Ba2PbB6O12 [R-3]
functional: r2SCAN
bulk modulus: 50 GPa

AcO [P3m1]
functional: r²SCAN+rVV10
remark: the magnetic order is undecided
largest site-resolved magnetic moment: 0.18 Bohr magnetons
saturation magnetic polarisation J_s: 0.02 T
absolute value of the spin polarization at E_F: 31 %

Sr2AlAsO6 [Fm-3m]
functional: r2SCAN
E_f: -2.69 eV atom⁻¹

BiO2 [C2/c]
functional: HSE06
computed electronic band gap: 2.25 eV
expt.: band gap 2.0 eV (powder)

NaGdGe38Se32S8 [P1]
functional: r2SCAN
mass density: 4.78 g cm⁻³
E_hull (compound itself excluded from the hull): 87 meV per atom
atomisation energy per atom: 3.47 eV atom⁻¹

SrSO4 (strontium sulfate) [P21/c]
functional: HSE06, of the electrons alone, at long wavelengths
optical anisotropy Δn: 0.009
refractive index: 1.605
expt.: SrSO4 (celestine): refractive index 1.624 (at 589 nm, orthorhombic); SrSO4 (celestine, Pnma): size of the birefringence 0.009 (at 589 nm, gamma minus alpha)

K4Ag(CN2)2Br [Immm]
functional: r²SCAN+rVV10
mass density: 3.19 g cm⁻³
atomisation energy per atom: 4.16 eV atom⁻¹

PaVO5 [P21/c], (010) face
functional: r2SCAN
surface formation energy: 0.74 J m-2

Rb2CaHfO4 [P2/c], (100) face
functional: r²SCAN+rVV10
semi-local DFT ionization potential (IP): 1.39 eV
electron affinity at the semilocal level: -2.78 eV

ZnAu2GeO4 [I-42d]
functional: HSE06
E_f: -0.95 eV atom⁻¹

Tb5Ag2Sb [I4/mcm], (102) face
functional: r²SCAN+rVV10
work function: 3.26 eV

Ti4N5 [P-1]
functional: r2SCAN
E_f: -1.70 eV atom⁻¹

CuCrO4 [Cmcm]
functional: r²SCAN+U
shear modulus μ: 41 GPa
E: 106 GPa

Y2ThNi2 [C2/m], (001) face, spin polarisation off
functional: r2SCAN
surface formation energy: 0.89 J m-2

LiZrTiTaC2S2 [R3m]
functional: PBEsol
mass density: 6.51 g cm⁻³
E_hull (compound itself excluded from the hull): 28 meV per atom
Fermi-level density of states: 0.20 per eV per atom

Hf3TaMo4C8 [P63/mmc]
functional: r2SCAN
bulk modulus: 313 GPa

Mn5O8 [R-3m], (0001) face, slab: large
functional: the study of adsorption in HSE06 (starting from r²SCAN's structures)
E_ad of H using HSE06: -0.15 eV

Gd15Ti9O40 [Pm]
functional: HSE06
computed fundamental gap including spin–orbit effects: 2.66 eV

Sr2Ag2SeSF2 [P4mm]
functional: r²SCAN+rVV10
E_f: -2.29 eV atom⁻¹

Y4As2S3 [P2/m]
functional: r²SCAN+D4
bulk modulus: 40 GPa

As2O5 [P21/c]
functional: r²SCAN+rVV10
computed electronic band gap: 2.22 eV

CaNd3Ru4O12 [Pm]
functional: r2SCAN
remark: 4f moments left out
largest site-resolved magnetic moment: 0.74 Bohr magnetons
saturation magnetic polarisation J_s: 0.24 T
absolute value of the spin polarization at E_F: 100 %
energy gain of the FM state over the most stable alternative spin configuration: 13 meV per magnetic atom

ordered Na0.5Li0.5F [Pnma]
functional: r2SCAN
V/N: 10.3 A^3/atom

Sc3HfN [R-3m], (0001) face
functional: r2SCAN
work function: 3.68 eV

Ta2Re [I4/mmm]
functional: r2SCAN
mass density: 18.11 g cm⁻³
E_hull (compound itself excluded from the hull): -15 meV per atom
atomisation energy per atom: 8.23 eV atom⁻¹
Fermi-level density of states: 0.34 per eV per atom

PbTiSnO6 [P21/c], (131) face
functional: band alignment in G0W0 (on r²SCAN's bands)
remark: about 0.3 eV less on a face of like energy
G₀W₀ ionization energy (IE) of the lowest-energy facet: 8.72 eV
EA (G0W0): 5.83 eV

Li3Ba4CuP4 [P63/mmc], gap: HSE06, wavelength: 589, thickness: 500
functional: an independent-particle absorption spectrum (r²SCAN+rVV10, shifted to HSE06's gap)
computed offset of the absorption edge above E_g: 0.52 eV
index of refraction n for 589 nm light: 3.61
optical birefringence at 589 nm: 0.017

HfWC2 [P63/mmc]
functional: r2SCAN
shear modulus μ: 227 GPa
E: 549 GPa

La5CoGa2 [Pbam]
functional: r2SCAN
bulk modulus: 43 GPa

Rb2Si4O9 [P31m]
functional: HSE06
computed electronic band gap: 5.27 eV

Ni3Ga2Si3 [R-3m]
functional: r2SCAN
magnetization M: 0.00 μ_B/atom

BeO (beryllium oxide) [Fm-3m]
functional: HSE06
N_v*K* (electrons, HSE06): 5
HSE06 electron effective mass along the lightest direction: 0.44 m0
HSE06 electron effective mass along the heaviest direction: 0.44 m0
assured Fermi surface complexity factor for electrons from HSE06: 5
assured DOS mass m_d* for electrons from HSE06: 1.27 m0
smallest HSE06 direct gap between the first and second conduction bands near the band edge (up to 5 eV): 4.42 eV